1. Rb3ScO6H6 [R-3c]: r²SCAN shear modulus 12.2 GPa, Young's modulus 31.8 GPa, Poisson ratio 0.30, density 3.14 g/cm³, hydrostatic bulk modulus 25.8 GPa, universal anisotropy index 0.66
2. ZrPbCa2O6 [R3]: r²SCAN shifted to the HSE06 gap refractive index at long wavelengths 2.04, electronic permittivity 4.17, refractive index at 589 nm 2.10, birefringence at long wavelengths 0.043, birefringence at 589 nm 0.047, Abbe number 23
3. GaRuLa [Pnma]: r²SCAN absorption of a small sphere in water (400 to 700 nm) 14 μm²/μm³, absorption of a small sphere in water (700 to 1350 nm) 3.9 μm²/μm³
4. ordered Cs2KSb0.5As0.5 [P-6m2]: r²SCAN+rVV10 shear modulus 6.6 GPa, Young's modulus 16.9 GPa, Poisson ratio 0.28, density 3.63 g/cm³, hydrostatic bulk modulus 12.6 GPa, universal anisotropy index 0.23
5. AlMnSc2C [P4/mmm]: r²SCAN electrons per atom (filled shells, Sc 3d) 1.9, band centre from the Fermi level (filled shells, Sc 3d) -2.14 eV, electrons per atom (filled shells, Mn 3d) 5.5, band centre from the Fermi level (filled shells, Mn 3d) -2.97 eV, electrons per atom (filled shells, Al 3p) 2.6, band centre from the Fermi level (filled shells, Al 3p) -1.99 eV
6. weberite-type TaLa3O7 [Cmcm]: HSE06 calculated least direct gap 5.40 eV, calculated band gap with spin-orbit coupling 5.13 eV, calculated least direct gap with spin-orbit coupling 5.31 eV [experiment: band gap 4.6 eV (orthorhombic weberite)]
7. C4H4F3LiO6S [P2_1/c]: r²SCAN+rVV10 volume 10.7 Å³/atom [experiment: volume 11.26 Å³/atom (110 K, diffraction)]
8. C22H18N4O4 [P-1]: r²SCAN with spin–orbit coupling valence spin splitting 0.00 meV, valence spin splitting coefficient α 0.00 eV Å, conduction spin splitting 0.00 meV, conduction spin splitting coefficient α 0.00 eV Å
9. FeCsP2S7 [C2]: r²SCAN+rVV10 electron effective mass 6.00 m_e
10. SeF [P1]: r²SCAN+rVV10 nearest neighbours (Se–F) 1.82 Å, nearest neighbours (Se–Se) 2.27 Å
11. In3Pd4MgBa2 [P-4m2]: r²SCAN quadrupole coupling size (Mg) 6.04 MHz, highest NQR line (Mg) 1.81 MHz
12. Ti2CoNi [Amm2]: r²SCAN states at the Fermi level per eV per atom of its element (Ti 3d) 0.98, states at the Fermi level per eV per atom of its element (Co 3d) 0.39, states at the Fermi level per eV per atom of its element (Ni 3d) 0.29
13. Y3Fe2Al3O12 [Ia-3d]: r²SCAN+U mean Bader basin volume (Y) 11.9 Å³, mean Bader basin volume (Fe) 7.5 Å³, mean Bader basin volume (Al) 3.6 Å³, mean Bader basin volume (O) 13.8 Å³
14. Th2AmAs3 [Immm]: r²SCAN+rVV10 states at Fermi level with spin-orbit coupling 0.47 per eV per atom
15. LaBiSb [Cmce]: r²SCAN+rVV10 absorption of a small sphere in water (400 to 700 nm) 17 μm²/μm³, absorption of a small sphere in water (700 to 1350 nm) 6.8 μm²/μm³
16. Pd6GeSb [P4/mmm]: r²SCAN quadrupole coupling size (Sb) 44.9 MHz, highest NQR line (Sb) 13.5 MHz